S substituting for Cl (6-fold site) in RbCl2 in I4/mmm (1 in 20) was studied in r²SCAN, where its lattice constant a equals 4.526 angstrom, its c-axis length equals 20.79 angstrom, its d_avg (doped site to nearest atom) equals 2.089 angstrom and its volume change per atom equals 0.556 %.
Hf2CSb in #166 was studied in r²SCAN, where its lattice constant a equals 3.435 angstrom and its c-axis length equals 20.66 angstrom.
Within r²SCAN, Cd_Al in CuAlSTe in #24 (sublattice concentration 1/8) is found to have a lattice constant a of 5.665 angstrom, a lattice parameter b of 5.674 angstrom, a c-axis length of 11.40 angstrom, a mean distance between the dopant and its 4 nearest neighbours of 2.652 angstrom and a volume change per atom of 1.332 %.
Within r²SCAN, Sc substituting for Cd in zinc-blende CdSe in F-43m (1 in 16) is found to have a lattice constant a of 6.154 angstrom and a volume change per atom of 1.026 %.
In experiments on KPrO2 (R-3m), a = 3.64, c = 18.65 Å. KPrO2 in #166 was studied in PBEsol, where its lattice constant a equals 3.574 angstrom, its c-axis length equals 18.49 angstrom, its density equals 5.163 g/cm³, its mean nearest-neighbour distance equals 2.483 angstrom and its shortest interatomic contact equals 2.374 angstrom.
Within r²SCAN, Mg3RuZn8 in #156 is found to have a lattice constant a of 5.052 angstrom and a c-axis length of 8.120 angstrom.
Te_I in Ba2AgO6I in #148 (sublattice concentration 1/4) was studied in r²SCAN, where its lattice constant a equals 5.988 angstrom, its c-axis length equals 14.51 angstrom, its mean distance between the dopant and its 6 nearest neighbours equals 1.942 angstrom and its volume change per atom equals -1.392 %.
SrCoSeO6 in #149 was studied in r²SCAN, where its lattice constant a equals 4.847 angstrom, its c-axis length equals 5.440 angstrom, its density equals 4.825 g/cm³, its mean nearest-neighbour distance equals 1.886 angstrom and its shortest interatomic contact equals 1.801 angstrom.